crystal & space group & case & experiment & method & remark & result \\
\hline
Pb$_2$SnS$_3$ & Immm & starting from the Immm structure & - & HISS & - & computed smallest direct gap 0.527 eV \\
Ti$_5$NbIr$_6$ & Immm & - & - & r2SCAN+rVV10 & - & volume 14.9 Å³/atom \\
ScNb$_3$C$_2$P$_2$ & P3m1 & uniaxially strained by +1% along [1-100], zero transverse strain & - & HISS & - & computed band gap 0.00 eV \\
ordered In$_{4.5}$Ga$_{0.5}$Pb & P4/mmm & +0.5% isotropic strain within the (010) plane & - & PBEsol & - & volume 26.1 Å³/atom \\
CdCuTiSe$_4$ & I-4 & - & - & MACE-MPA-0 (machine-learned potential) & doubtful: it relaxed to a cell whose proportions differ from the given one's by over 8% & bulk modulus 17 GPa \\
Cd$_3$ZnSSe$_3$ & P3m1 & - & - & r2SCAN & - & volume 26.5 Å³/atom \\
InBr & Cmcm & -4.5% biaxial strain in the (010) plane, other dimensions held & - & PBEsol & without LO-TO splitting & highest zone-center phonon 112 cm-1 \\
Ti$_6$Sb$_2$O & C2/m & - & - & SevenNet-0 (machine-learned potential) & without LO-TO splitting & highest zone-center phonon 334 cm-1 \\
ReCoIn & I4mm & - & - & LDA & - & transverse speed of sound in a polycrystal 2.268 km/s; elastic Debye temperature 312.7 K \\
Hg5Se4Te & R3m & - & - & Stillinger-Weber (force field) & without LO-TO splitting & highest zone-center phonon 213 cm-1 \\
BaCaMn$_4$As$_4$ & Pm & - & - & r2SCAN & not the ground state; doubtful & formation energy -0.72 eV/atom \\
BaCaTaNbO$_6$ & F-43m & ε_[001] = +1%, uniaxial & - & HISS+SOC & - & density of states within about 0.2 eV of the Fermi level 0.229 states/eV per atom; energy relative to the unstrained cell 1.175 meV/atom; uniaxial stress, positive in tension 2.956 GPa \\
Cu$_4$InSn$_2$Sb & Pmm2 & - & - & PBEsol & - & density of states within about 0.2 eV of the Fermi level 0.345 states/eV per atom; shear modulus (Hill average) 33.07 GPa; Young's modulus (Hill average) 88.27 GPa; Poisson's ratio (Hill average) 0.334; longitudinal speed of sound in a polycrystal 3.954 km/s; transverse speed of sound in a polycrystal 1.972 km/s \\
Fe$_4$Pt$_4$Ni & I4/mmm & under 8 GPa pressure & - & PBEsol & - & lattice constant a 7.979 Å; lattice constant c 3.594 Å; density 15.42 g/cm³; mean distance to the nearest neighbour 2.575 Å; shortest distance from Fe to its first shell of neighbours 2.556 Å; longest distance from Fe to its first shell of neighbours 2.705 Å \\
MnCo$_3$Ga$_4$ & P4/mmm & - & - & PBEsol & - & elastic constant C13 155.4 GPa; elastic constant C33 195.2 GPa; elastic constant C44 120.1 GPa; largest spin moment on one atom 2.391 μB; Poisson's ratio (Hill average) 0.306; longitudinal speed of sound in a polycrystal 5.616 km/s \\
La$_4$SnSbTe$_2$ & P2/m & - & - & r2SCAN+SOC & - & density of states within about 0.2 eV of the Fermi level 0.327 states/eV per atom \\
Pt$_2$NiAgCo$_8$ & P2/m & uniaxially strained by +2% along [010], zero transverse strain & - & HISS & - & magnetic moment 1.46 μB/atom \\
ordered Os$_2$Si$_{1.5}$Ge$_{1.5}$ & C222 & - & - & r2SCAN & - & hole mass (harmonic mean over directions) 0.260 m_e \\
NbNi3 & Pmmn & -1% uniaxial strain along [100] & - & r2SCAN & - & longest distance from Ni to its first shell of neighbours 2.703 Å; mean transverse strain 0.290 % \\
Ge$_2$SiC & R-3m & under 1 GPa pressure & - & GFN1-xTB (tight binding) & - & volume 18.7 Å³/atom \\
ZnSnBi$_2$ & Pmmn & - & - & PBEsol & - & volume 26.5 Å³/atom \\
Cd2Ge3O8 & C2/m & - & - & r2SCAN & - & shortest distance from O to its first shell of neighbours 1.863 Å; longest distance from O to its first shell of neighbours 2.018 Å \\
Sc$_4$NiPd$_2$Zn & R-3m & - & - & HSE06 & - & formation energy -0.74 eV/atom \\
silicon (Si) & C2/m & +1.2% isotropic strain within the (010) plane & - & GFN1-xTB (tight binding) & - & lowest optical phonon at the zone centre (negative if imaginary) 93.12 cm⁻¹ \\
MgHf$_3$Pt$_2$ & P4/mmm & - & - & MS-PBEl & - & volume 18.6 Å³/atom \\
Au9In4 & P-43m & +1.5% biaxial strain in the (001) plane & - & BEEF-vdW & - & computed band gap 0.00 eV \\
C$_4$H$_8$N$_2$O$_2$Se & P-1 & +1% (010) biaxial strain, out-of-plane dimension fixed & - & HSE06+D3 & doubtful: the cell may not be fully relaxed & electron effective mass 3.26 m_e \\
N & R-3c & - & N2 (Pa-3): optical gap 8.5 eV (film, 6 K, VUV absorption) & evGW0@r2SCAN & doubtful: the pseudopotential, basis or grid may have caused an error & computed band gap 14.49 eV \\
RhFeNi$_2$O$_6$ & R3 & R3 ordered phase, 100% dissimilar pairs & - & r2SCAN & - & magnetic moment 0.70 μB/atom \\
Au4In & Imma & - & - & LDA & - & density of states within about 0.2 eV of the Fermi level 0.314 states/eV per atom \\
Cd$_2$BiPSe$_6$ & Cmc2$_1$ & - & - & PBEsol & - & volume 27.1 Å³/atom \\
tantalum ditelluride (TaTe$_2$) & P6$_3$/mmc & - & - & BEEF-vdW & - & density of states within about 0.4 eV of the Fermi level 0.630 states/eV per atom \\